Mg30HgZnSe31 [Pm]
functional: the study of doping limits (r²SCAN+rVV10, against HSE06's band edges)
n-type doping limit below the CBM: 0.88 eV
p-type pinning level E_pin − E_VBM: 0.90 eV
lower of the n-type and p-type doping limits: 0.88 eV

(10-14)-oriented YHfN2 surface [R-3m, No. 166]
functional: DFT-r2SCAN
remark: on (10−14), N next to Y, H to N
r2SCAN dissociative adsorption energy of NH3 (adjacent fragments): -0.79 eV

Co4Ni5Ge [Cmmm]
functional: DFT-r2SCAN
volume: 11 Å3/atom

CoPd2 [P4/nmm, No. 129]
functional: DFT-r2SCAN
G: 60 GPa
elastic modulus: 164 GPa

Sr19CuIn12 [Pm, No. 6]
functional: DFT-r2SCAN
remark: the magnetic order is undecided
magnetic moment per atom: 0.0 Bohr magnetons per atom

LaCu11Ga [C2/m, No. 12]
functional: DFT-r2SCAN
remark: −0.69 eV on another face
r2SCAN-calculated hydrogen adsorption energy ΔE_H: -0.34 eV

(02-21)-oriented Li2HfNb6O11 surface [P-3m1, No. 164]
functional: DFT-r2SCAN
remark: may be polar
surface energy γ: 1.5 J/m2

(110)-oriented Y4Sb3O surface [P4/nmm, No. 129]
functional: DFT-r2SCAN
work function: 3.2 eV

Mg3HgS4 [P-43m, No. 215]
functional: DFT-r2SCAN
compression modulus: 59 GPa

Ag3Mg2AsO6 [P3112, No. 151]
functional: DFT-r2SCAN
density: 6.24 g cm⁻³
energy above the convex hull of competing phases: -31 meV/atom
cohesion energy: 4.21 eV atom⁻¹

(0001)-oriented K2Cu3SnO6 surface [P-3m1, No. 164]
functional: r²SCAN+U+rVV10
surface energy γ: 0.4 J/m2

(100)-oriented SrPbIn2Ge8N14 surface [P-4, No. 81]
functional: DFT-r2SCAN
surface energy γ: 1.3 J/m2

Cs20Li2Cu8GeNb8MoTe40 [C2, No. 5], V_Cu (q = 0), Cu-rich conditions
functional: DFT-r2SCAN
defect formation enthalpy ΔH_f: 1.3 eV

WP2 [Cmc21, No. 36]
functional: r²SCANh
volume: 15 Å3/atom
experiment: volume 14.64 Å³/atom (diffraction)

Bi5As11O23 [P1, No. 1]
functional: r²SCAN+rVV10
density: 6.14 g cm⁻³
energy above the convex hull of competing phases: 35 meV/atom
cohesion energy: 4.17 eV atom⁻¹

LaV15F48 [P-1]
functional: r²SCAN+U
magnetic moment per atom: 0.5 Bohr magnetons per atom